{"compound": "Li2TaNbO6", "space_group": "R3", "system": "at 2 GPa", "method": "PBEsol", "relative volume variation [%]": -1.550}
{"compound": "HfPtS2Se2", "space_group": "P2/m", "system": "+2.25% shear, axes [001] and [010]", "method": "PBE+D3(BJ)", "calculated energy gap [eV]": 0.40}
{"compound": "Ge5HfN8", "space_group": "I-4", "method": "PBEsol", "average volume per atom [A^3/atom]": 11.9}
{"compound": "ordered Hf0.75Zr0.25O2", "space_group": "P-4m2", "system": "biaxially strained by +0.8% in the (110) plane", "method": "PBE", "CBM effective mass [mₑ]": 1.01}
{"compound": "InGa6Sb7", "space_group": "R3m", "system": "+2% [11-20] uniaxial strain", "method": "r2SCAN", "strain-induced change in total energy [meV atom⁻¹]": 2.834, "applied uniaxial stress (σ > 0 for tension) [GPa]": 1.542}
{"compound": "Mg2ZrO4", "space_group": "Imma", "system": "+1% [010] uniaxial strain", "method": "PBEsol", "CBM effective mass [mₑ]": 1.20}
{"compound": "Co2P (dicobalt phosphide)", "space_group": "Fm-3m", "method": "PET-OMat-S (machine-learned potential)", "average volume per atom [A^3/atom]": 11.4, "lab value": "Co2P (Pnma): volume = 10.92 Å³/atom (diffraction)"}
{"compound": "Sn2BiTaO6", "space_group": "P4/mmm", "method": "PBEsol", "E_form [eV atom⁻¹]": -1.42}
{"compound": "MgMn6Sn6", "space_group": "P6/mmm", "system": "AFM stacking of FM (10-11) layers", "method": "PBE", "remark": "doubtful: it includes the strain energy of another functional's geometry", "total energy relative to the ferromagnetically initialized calculation [meV per Mn atom]": 75.52}
{"compound": "NbVN2", "space_group": "Ama2", "method": "vdW-DF-cx", "calculated energy gap [eV]": 0.00}
{"compound": "RbGaF4", "space_group": "I-4m2", "method": "PBE", "calculated min. direct gap [eV]": 5.040}
{"compound": "RhCo", "space_group": "P3m1", "system": "biaxially strained by +2.4% in the (0001) plane", "method": "MACE-MPA-0 (machine-learned potential)", "strain-induced change in total energy [meV atom⁻¹]": 20.51, "direction-averaged in-plane stress σ_ip (positive for tension) [GPa]": 9.977}
{"compound": "ordered Mg0.25Zn0.75O", "space_group": "Pmm2", "system": "biaxially strained by -3% in the (001) plane", "method": "rigid-ion Morse (force field)", "remark": "without LO-TO splitting", "highest-frequency Γ mode without LO–TO splitting [cm^-1]": 658}
{"compound": "ordered ScAl0.5Ga0.5P2", "space_group": "P4/mmm", "method": "PET-MAD-S 1.6 (machine-learned potential)", "average volume per atom [A^3/atom]": 18.1}
{"compound": "ordered In0.5Ga0.5As0.5Sb0.5", "space_group": "Pmm2", "system": "biaxially strained by -3% in the (001) plane", "method": "PBEsol", "minimum optical phonon frequency ω_min at the Γ point (imaginary modes negative) [cm^-1]": 39.08}
{"compound": "ordered Sn0.5Ge0.5O", "space_group": "P4/nmm", "system": "+1% [110] uniaxial strain", "method": "rev-vdW-DF2", "remark": "without LO-TO splitting", "highest-frequency Γ mode without LO–TO splitting [cm^-1]": 518}
{"compound": "CuSe (copper(II) selenide)", "space_group": "P4/nmm", "method": "PBE+D3(BJ)", "minimum optical phonon frequency ω_min at the Γ point (imaginary modes negative) [cm^-1]": 112.0}
{"compound": "BeCd2S2Se", "space_group": "P3m1", "method": "r2SCAN", "lattice parameter a [angstrom]": 3.957, "c-axis length [angstrom]": 10.02, "crystallographic density D_x [g/cm3]": 4.604, "mean nearest-neighbour (NN) spacing [angstrom]": 2.346}
{"compound": "PtIrSi2", "space_group": "Pm", "method": "PET-OMat-S (machine-learned potential)", "minimum optical phonon frequency ω_min at the Γ point (imaginary modes negative) [cm^-1]": 55.07}
{"compound": "Ti2CdSi", "space_group": "Pmmm", "method": "PBEsol", "lattice parameter a [angstrom]": 2.868, "unit cell dimension b [angstrom]": 3.807, "c-axis length [angstrom]": 5.857, "crystallographic density D_x [g/cm3]": 6.133, "mean nearest-neighbour (NN) spacing [angstrom]": 2.720, "min. Cd–1NN distance [angstrom]": 2.868}
{"compound": "ordered SnSe0.25S0.25Te0.5", "space_group": "P2/m", "method": "PBEsol", "crystallographic density D_x [g/cm3]": 6.265, "mean nearest-neighbour (NN) spacing [angstrom]": 2.976, "lattice parameter a [angstrom]": 7.399, "unit cell dimension b [angstrom]": 4.297, "c-axis length [angstrom]": 7.444, "interaxial angle β in the conventional cell [deg]": 109.6}
{"compound": "ordered Hf0.5Ti0.5Si2", "space_group": "Amm2", "method": "r2SCAN", "average DOS within approximately ±0.2 eV of the Fermi level [states/eV per atom]": 0.207}
{"compound": "NaCl-type sodium iodide", "system": "under biaxial strain of +2.4% in the (001) plane, other dimensions fixed", "method": "PBEsol", "low-frequency dielectric constant": 8.5, "lab value": "unstrained NaI (NaCl type, Fm-3m): static permittivity = 7.26 (infrared reflectivity oscillator fit)"}
{"compound": "CdI2-type MgI2", "space_group": "P-3m1", "system": "+1.6% biaxial strain in the (0001) plane", "method": "LDA", "strain-induced change in total energy [meV atom⁻¹]": 2.849, "direction-averaged in-plane stress σ_ip (positive for tension) [GPa]": 0.920}
{"compound": "monoclinic potassium hexachlorostannate", "method": "PBEsol", "energy relative to the Fm-3m phase [meV atom⁻¹]": -9.32}
{"compound": "Ba3ZrTi2Se9", "space_group": "P4mm", "system": "biaxially strained by +2.4% in the (100) plane", "method": "SevenNet-0 (machine-learned potential)", "average volume per atom [A^3/atom]": 28.6}
{"compound": "ordered In0.25Ga0.375Al0.375N", "space_group": "Pm", "system": "biaxially strained by -0.5% in the (001) plane", "method": "HSE06@PBE", "calculated energy gap [eV]": 2.25}
{"compound": "L10 NiAu", "system": "spin polarization neglected", "method": "PBE", "remark": "doubtful", "average DOS within approximately ±0.4 eV of the Fermi level [states/eV per atom]": 1.132}
{"compound": "InB2P3", "space_group": "P3m1", "method": "PET-MAD-S 1.6 (machine-learned potential)", "minimum optical phonon frequency ω_min at the Γ point (imaginary modes negative) [cm^-1]": 32.92}
{"compound": "Cd5In3", "space_group": "P3m1", "method": "PBEsol", "average DOS within approximately ±0.2 eV of the Fermi level [states/eV per atom]": 0.396}
{"compound": "α-Si3N4", "space_group": "P31c", "system": "-1.5% uniaxial strain along [0001], other dimensions held", "method": "PW91", "calculated energy gap [eV]": 4.49, "lab value": "unstrained Si3N4 (P31c): optical gap = 5.6 eV (powder, diffuse reflectance edge)"}
{"compound": "TiZrSi4", "space_group": "Amm2", "system": "on the lattice of TiVSi4", "method": "LDA", "mean nearest-neighbour (NN) spacing [angstrom]": 2.445, "mean bond length between the Zr site and its 10 nearest neighbours [angstrom]": 2.640}